We ran DFT (PBEsol) on B2AsSb (P3m1) (-2.4% biaxial strain in the (0001) plane) and found that its lowest optical phonon at the zone centre (negative if imaginary) is 104.8 cm⁻¹.
We ran DFT-LDA on orthorhombic MnFe3Ge8 (#21) (uniaxial strain ∥ [010]: -1%) and found that its lattice constant a is 4.863 Å, its lattice constant b is 8.056 Å, its lattice constant c is 8.163 Å, its density is 8.344 g/cm³, its mean distance to the nearest neighbour is 2.463 Å and its shortest distance from Ge to its first shell of neighbours is 2.471 Å.
When rhombohedral MoCoSi4 (#166) (under 1.5 GPa pressure) is calculated with r2SCAN meta-GGA, the volume is 14.0 Å³ per atom.
We ran DFT (PBEsol) on orthorhombic SiO2 (#40) (ε_biax = +1% in the (100) plane) (remark: without LO-TO splitting) and found that its top optical phonon is 1194 cm⁻¹. Experiment gives unstrained SiO2 (rutile (stishovite), P42/mnm) a highest zone-centre phonon of 967 cm⁻¹ (Raman scattering).
When stannite Cu2ZnSnS4 (uniaxial strain ∥ [001]: +1.6%) is calculated with r2SCAN meta-GGA, the mean transverse strain is -0.595 %.
We ran DFT (PBEsol) on triclinic ScTaO4 (#2) (remark: doubtful) and found that its hole mass (harmonic mean over directions) is 5.029 m_e.
We ran PET-MAD-S 1.6 (machine-learned potential) on hexagonal MoP (#187) (ε_biax = -1.5% in the (0001) plane) and found that its energy relative to the unstrained cell is 6.923 meV/atom and its mean in-plane stress, positive in tension is -5.217 GPa.
When monoclinic TiSnWSe6 (#8) is calculated with PBE+rVV10L, the calculated band gap is 0.00 eV.
When L12 Ni3Ge is calculated with MACE-MPA-0 (machine-learned potential), the shear modulus (Hill average) is 84.00 GPa, the Young's modulus (Hill average) is 219.4 GPa, the elastic constant C11 is 267.7 GPa, the elastic constant C12 is 149.2 GPa, the elastic constant C44 is 106.1 GPa and the Poisson's ratio (Hill average) is 0.306. Experimentally, it has a C11 of 263 GPa (single crystal), a C12 of 143 GPa (single crystal) and a C44 of 103 GPa (single crystal).
We ran PET-OMat-S (machine-learned potential) on tetragonal HfGe5N8 (#82) and found that its energy of formation is -0.25 eV per atom.
We ran DFT (PBE) on Cu2InN (Cmcm) and found that its density of states within about 0.2 eV of the Fermi level is 0.268 states/eV per atom.
We ran DFT (PBE) on trigonal CsCu3S2 (#164) (uniaxial strain ∥ [1-100]: -4.5%) (remark: doubtful) and found that its mean electron mass is 0.48 electron masses.